At the r2SCAN with independent particles and HSE06's gap level, alpha-PbO2-type SnO$_2$ (gap: HSE06, wavelength: 589, thickness: 500) shows an ion-clamped dielectric constant within the independent-particle approximation (IPA) of 3.83. As measured, SnO2 (P42/mnm) has an electronic permittivity of 4.05 (average over crystal directions).
According to a relaxation time of 10 fs in r2SCAN with spin-orbit coupling, cubic Na$_2$PdH$_6$ (space group Fm$\bar{3}$m, No. 225) (temperature: 300, doping: 20) has a (S²σ)_max for electron doping (CRTA, τ = 10 fs, T = 300 K) of 8.3 μW/(cm K²) and a maximum p-type power factor at 300 K (τ = 10 fs) of 60.2 μW/(cm K²).
According to r2SCAN, from the optical spectrum, LuCoC2 (space group Amm2) has an ω$_p$,intra of 2.64 eV.
According to r2SCAN, monoclinic Na$_2$CdZnF$_6$ (space group P2$_1$/c, No. 14) has a magnetic moment per atom of 0.00 Bohr magnetons per atom.
At the r2SCAN+rVV10 level, monoclinic TlAuCl$_4$ (space group C2/c, No. 15) shows a mean atomic volume of 27.2 Å3/atom. As measured, TlAuCl4 (C2/c) has a volume of 28.26 Å³/atom (diffraction).
According to r2SCAN+rVV10, for the best-conducting or the mean polarisation, rocksalt InTe has a photon energy at which the imaginary part of the interband dielectric function reaches 1 (highest-conductivity polarization or polarization average) of 1.74 eV and a lowest plasmon energy for the most conductive or the average polarisation of 1.64 eV.
At the AMSET (r2SCAN's bands fitted to HSE06's, with spin-orbit coupling) level, Mg2GeO4 (space group Fd-3m) (temperature: 300, bands: hse06, carriers: electrons, doping: 19) shows an n-type Seebeck coefficient S (10¹⁹ cm⁻³, 300 K, AMSET) of -147 uV/K, a (S²σ)_max (n-type, T = 300 K, AMSET) of 3.9 μW/(cm K²) and a ZT at optimal n-type doping (T = 300 K, assumed κ$_L$) of 0.11.
At the HSE06+D3 level, orthorhombic ZnAlSbBr$_2$ (space group C222$_1$, No. 20) shows a calculated electronic band gap of 1.93 eV.
At the DD-RSH-CAM with spin-orbit coupling level, Cs2TeI6 (space group Fm-3m) shows a calculated electronic band gap of 2.12 eV. In the lab, Cs2TeI6 (Fm-3m) shows an optical gap of 1.59 eV (UV-vis reflectance).
According to r2SCAN+rVV10, from the optical spectrum, hexagonal Li$_2$BC (space group P$\bar{6}$m2, No. 187) has an ω$_p$,intra of 4.70 eV.
According to r2SCAN+rVV10, tetragonal NaPb$_2$Br$_5$ (space group I4/mcm, No. 140) (remark: without LO-TO splitting) has a top zone-centre optical mode of 149 cm^-1.
At the r2SCAN level, hexagonal BaMgGa (space group P$\bar{6}$2m, No. 189) shows a transport spin polarisation P$_t$ (negative for minority spin) of 0.0 %, a minimum plasma frequency over all directions of 1.36 eV, a ħω_p (largest principal component) of 1.62 eV, a ρλ product of 68.3 10⁻¹⁶ Ω m², a product of bulk resistivity and mean free path along the most favourable axis of 52.7 10⁻¹⁶ Ω m² and a ρ$_{0λ}$ along the worst transport axis of 80.2 10⁻¹⁶ Ω m².
At the HSE06 level, LaGaN2 (space group I-42d) shows a calculated direct band gap of 3.17 eV.
According to PBEsol, for the best-conducting or the mean polarisation, tetragonal SrPd$_2$Si$_2$ (space group P4/nmm, No. 129) (wavelength: 633, thickness: 10) (remark: above a zero of ε1 at 3.61 eV that is too damped to count) has a lowest plasmon energy for the most conductive or the average polarisation of 14.70 eV.
At the r2SCAN, of the electrons alone level, rhombohedral NaAu$_3$S$_2$ (space group R$\bar{3}$m, No. 166) shows a refractive index of 2.229.
According to DD-r2SCANH with spin-orbit coupling, hexagonal ordered W$_{0.5}$Mo$_{0.5}$Te$_2$ (space group P$\bar{6}$m2, No. 187) has a lowest direct band-to-band transition energy minus band gap in DD-r2SCANH of 0.31 eV.